DFT results

## ZnNi2V (space group Fm-3m)
r2SCAN results
volume: 12 Å³/atom

## Mn2Sb3Te (space group Pm)
r2SCAN results
volume: 25 Å³/atom

## YPt3Si (space group I4mm)
r2SCAN results
volume: 18 Å³/atom

## C10H12Cl4CoN2 (space group P-1)
r2SCAN+rVV10 results
volume: 12 Å³/atom

## CrRh2Si (space group Cmcm)
r2SCAN results
volume: 13 Å³/atom

## lithium manganese oxide (space group C2/m)
r2SCAN+U results
volume: 10 Å³/atom
observed: LiMn2O4 (Fd-3m): volume 10.02 Å³/atom (diffraction)

## Sn2Au2La3 (space group C2/m)
r2SCAN results
volume: 29 Å³/atom

## CuRa2PoO6 (space group I4/mmm)
r2SCAN results
volume: 15 Å³/atom

## AmNaKF6 (space group P-1)
r2SCAN results
volume: 14 Å³/atom

## KCdPO4 (space group Cmcm)
r2SCAN results
volume: 13 Å³/atom

## Pu2CsCl5 (space group Immm)
r2SCAN+rVV10 results
volume: 29 Å³/atom

## Cs2K2BeAs2 (space group R-3m)
r2SCAN+rVV10 results
volume: 38 Å³/atom

## Ru2TaHf (space group P4/mmm)
r2SCAN results
volume: 16 Å³/atom

## CaZr(PO4)2 (space group Pnma)
r2SCAN results
volume: 13 Å³/atom

## Ga2Pt2Sc (space group P21/m)
r2SCAN results
volume: 17 Å³/atom

## C11H15ClN2O2 (space group P21/m)
r2SCAN+rVV10 results
volume: 9 Å³/atom

## Sn2Pt3Ni3 (space group Pmmm)
r2SCAN results
volume: 15 Å³/atom

## La5Si2As (space group I4/mcm)
r2SCAN results
volume: 28 Å³/atom

## CdSrLi2Cl6 (space group C2/c)
r2SCAN+rVV10 results
volume: 25 Å³/atom

## Mg4GaSn3 (space group Pmm2)
r2SCAN results
volume: 24 Å³/atom

## inverse spinel nickel cobaltite (space group Imma)
r2SCAN+U results
volume: 10 Å³/atom

## C14H15FO3S (space group P-1)
r2SCAN+rVV10 results
volume: 10 Å³/atom

## InPt2SrGe (space group P4/nmm)
r2SCAN results
volume: 21 Å³/atom

## PuMnCsF6 (space group P312)
r2SCAN+U results
volume: 22 Å³/atom